DFT results

| crystal | symmetry | system | experimental value | functional | remark | result |
|---|---|---|---|---|---|---|
| CaGeAs2O8 | C2/m, monoclinic | - | - | GGA-PBEsol | - | relative permittivity εr (electronic contribution, averaged over directions) 3.497; orientationally averaged refractive index in the long-wavelength limit 1.870 |
| Al2PSb | Pmc21, orthorhombic | (001) biaxial strain, ε = -0.5% | - | r2SCAN meta-GGA | - | lowest zone-center optical phonon frequency (negative if imaginary) 57.76 cm-1; κl,avg (300 K) 32.97 W m-1 K-1; mean κ_lat of the monoisotopic crystal at T = 300 K 33.51 W m-1 K-1 |
| B19 TiPt | Pmma | +1.12% shear strain between [100] and [010] | - | BEEF-vdW | - | lowest zone-center optical phonon frequency (negative if imaginary) 64.94 cm-1 |
| V4GaGeC2 | P-6m2, hexagonal | - | - | HSE12 | - | bulk elastic modulus 209 GPa |
| 3R-MoTe2 | R3m | at 6 GPa | MoTe2 (P63/mmc): smallest direct gap = 1.06 eV (roughly, as the A exciton's energy, at an unstated temperature, by spectroscopic ellipsometry, on exfoliated multilayer flakes) | MGGAC | - | theoretical direct band gap 1.290 eV |
| rutile SnO2 | P42/mnm, tetragonal | +1.6% axial strain in the [110] direction | - | AM05 | - | energy relative to the unstrained structure 2.803 meV/atom; uniaxial stress σ (positive in tension) 4.911 GPa |
| PdAl2 | P-62m, hexagonal | - | - | MACE-MPA-0 (machine-learned potential) | without LO-TO splitting | highest phonon wavenumber at q = 0 (without LO–TO splitting) 359 cm-1 |
| Ag2ZnSnS4 | I-4 | at 4 GPa | - | HSE06 hybrid DFT | - | theoretical band gap 1.76 eV |